DFT results

crystal; space group; case; theory; remark; result; experiment
Mg2ZnO3; I4/mmm; +1.5% biaxial strain in the (001) plane, other dimensions held; DFT (PBEsol); without LO-TO splitting; top zone-centre optical mode 550 cm⁻¹; -
GeYGa₃Te₇; P3m1; -; r2SCAN+rVV10; -; ΔH_f -0.45 eV per atom; -
CdZnSSe; Pmm2; +1.6% uniaxial strain along [001]; r2SCANh; -; calculated band-gap energy 1.91 eV; Cd0.5Zn0.5S0.5Se0.5 (wurtzite, P63mc): band gap 2.45 eV (film, 300 K, optical transmission)
InAlO3; Pm-3m; -; PBE+D3(BJ); -; atomic volume 10.1 Å^3/atom; -
W₂MoSi₆; Fmmm; +1.6% uniaxial strain along [010]; PET-OMAD-S (machine-learned potential); -; atomic volume 13.5 Å^3/atom; -
LiAuAsCl; Pmmn; -; PBE+D4; doubtful: the k-mesh, or the interpolation on it, may be too coarse; density of electronic states g(E) within roughly 0.2 eV on either side of the Fermi level 0.165 states/eV per atom; -
Mo; Im-3m; -; optB86b-vdW; -; "density of electronic states g(E) within roughly 0.2 eV on either side of the Fermi level 0.631 states/eV per atom; isotropic shear modulus μ (Hill approximation) 120.9 GPa; isotropic Young's modulus in the Voigt–Reuss–Hill (VRH) scheme 315.8 GPa; elastic stiffness constant C11 476.7 GPa; elastic stiffness constant C12 169.6 GPa; elastic stiffness constant C44 102.9 GPa"; shear modulus 125 GPa (bcc, polycrystal), Young's modulus 320 GPa (fiber), C11 463 GPa (bcc, single crystal, 300 K), C12 176 GPa (single crystal, 293 K, ultrasonic), C44 108.9 GPa (298 K, ultrasonic pulse superposition)
rutile titanium dioxide; -; -0.75% biaxial strain in the (100) plane; rigid-ion Morse (force field); -; atomic volume 10.4 Å^3/atom; unstrained TiO2 (P42/mnm): volume 10.41 Å³/atom (diffraction)
NiTaNbMo3; Cmm2; -; PET-OMat-S (machine-learned potential); without LO-TO splitting; top zone-centre optical mode 245 cm⁻¹; -
Fe₃NiB₄; Imm2; -; DFT (PBEsol); -; net magnetization 0.42 μB per atom; -
MnFeNi; Cm; +1.5% uniaxial strain along [010], other dimensions held; DFT (PBE); -; "density of electronic states g(E) within roughly 0.4 eV on either side of the Fermi level 1.357 states/eV per atom; maximum atom-resolved spin moment 2.020 μ_B; energy difference ΔE with respect to the unstrained lattice 2.653 meV atom⁻¹; uniaxial normal stress (compression negative) 5.038 GPa"; -
GeSb₂S₄; -; ultrathin sheet; rev-vdW-DF2; -; average two-dimensional elastic modulus E_2D 83.89 N/m; -
InBSb₂; R3m; at 3 GPa; DFT (PBEsol); -; atomic volume 23.9 Å^3/atom; -
tantalum pentoxide; Pmm2; -; RPBE; -; calculated band-gap energy 1.92 eV; Ta2O5 (Amm2): band gap 4.0 eV (powder, diffuse reflectance)
PbZrO3; P4mm; -; DFT (PBEsol); doubtful: it includes the strain energy of another functional's geometry; ΔH_f -2.55 eV per atom; -
NaPO3; R3m; -; DFT (r2SCAN); -; orientationally averaged effective hole mass (harmonic average) 2.241 m0; -
KLaSn₂O₆; P4/mmm; +0.8% biaxial strain in the (100) plane; MACE-MPA-0 (machine-learned potential); -; atomic volume 14.0 Å^3/atom; -
VTaO2Se2; Cmmm; -; hybrid DFT (HSE06); -; maximum atom-resolved spin moment 1.992 μ_B; -
Ba2ZrTiO6; P4/mmm; on the lattice of Sr2ZrTiO6; DFT (PBE); -; "average nearest-neighbour interatomic distance 2.165 Å; average Ba-site bond length (12 nearest neighbors) 2.871 Å"; -
cubic strontium titanate; -; +1.5% uniaxial strain along [111]; MACE-MPA-0 (machine-learned potential); -; "energy difference ΔE with respect to the unstrained lattice 2.302 meV atom⁻¹; uniaxial normal stress (compression negative) 3.983 GPa"; -
InCu₃O₂; Pmma; -; TPSS; doubtful: it includes the strain energy of another functional's geometry; ΔH_f -0.32 eV per atom; -
Pb₂TiSnO₆; P4mm; -; DFT (PBE); -; orientationally averaged effective hole mass (harmonic average) 0.665 m0; -
GeSi₂N₄; Cc; -2% uniaxial strain along [001]; PBE+D3(BJ); doubtful; orientationally averaged effective hole mass (harmonic average) 1.250 m0; -
L10 PtZn; P4/mmm; -0.5% biaxial strain in the (001) plane; SevenNet-l3i5 (machine-learned potential); -; frequency of the lowest Γ-point optical mode (negative values denote imaginary frequencies) 135.9 cm⁻¹; -